When Si3N4 (amorphous) is measured, the band gap is 5.0 eV (298 K). At the vdW-DF-cx level, β-silicon nitride shows a calculated E_g of 4.14 eV. According to PBE, the (010) surface of GeSiO4 [Cmmm] (6.2 Å film) has a calculated E_g of 2.30 eV. When bulk BP (F-43m) is measured, the band gap is 2.1 eV (indirect). According to HSE06, the (110) surface of zinc-blende BP [F-43m] (6.4 Å film) has a calculated E_g of 1.47 eV. At the HSE06@PBE level, the InGa5N6 (10-10) surface [P31m] (film thickness 14.6 Å) shows a calculated E_g of 2.64 eV. As measured, WSSe (R3m) has an optical gap of 1.84 eV (film, 1 layer, photoluminescence band centre). According to HSE06@PBE, an ultrathin sheet of WSSe [R3m] (thickness 1 layer) has a calculated E_g of 2.36 eV. As measured, bulk TiGe2 (Fddd) has a band gap of 0 eV (metallic, no gap). According to optB88-vdW, the (001) surface of C54 TiGe2 [Fddd] (10.9 Å film) has a calculated E_g of 0.00 eV. At the LDA level, the AlBNAs (010) surface [Cm] (film thickness 6.6 Å) shows a calculated E_g of 0.92 eV. In the lab, GaAs0.2Sb0.8 (alloy, F-43m) shows a band gap of 0.68 eV (polycrystal, 300 K, optical). At the PBE level, Ga5AsSb4 [Imm2] shows a calculated E_g of 0.00 eV. According to PBE0, the Sc2InAlN4 (11-20) surface [R-3m] (film thickness 7.9 Å) has a calculated E_g of 2.32 eV. According to PBEsol+D3, ordered CdS0.25Te0.75 [Pmm2] has a calculated E_g of 0.51 eV. At the HSE06 level, a sheet of In2SeS shows a calculated E_g of 2.40 eV. According to PBE0@PBE, Mg2PCl [P-6m2] has a calculated E_g of 2.73 eV. As measured, ZnO (P63mc) has a band gap of 3.2 eV (bulk). According to HSEsol, wurtzite zinc oxide [P63mc] has a calculated E_g of 2.40 eV. When AgGaSe2 (I-42d) is measured, the band gap is 1.8 eV (chalcopyrite, 298 K, direct). At the AM05 level, chalcopyrite silver gallium selenide [I-42d] shows a calculated E_g of 0.29 eV. At the LDA level, an ultrathin sheet of Hf2S2SeTe [Pm] (2-layer-thick film) shows a calculated E_g of 0.00 eV. According to PBE, the ordered Hg0.5Zn0.5Se (11-20) surface [P3m1] (film thickness 4.1 Å) has a calculated E_g of 2.04 eV.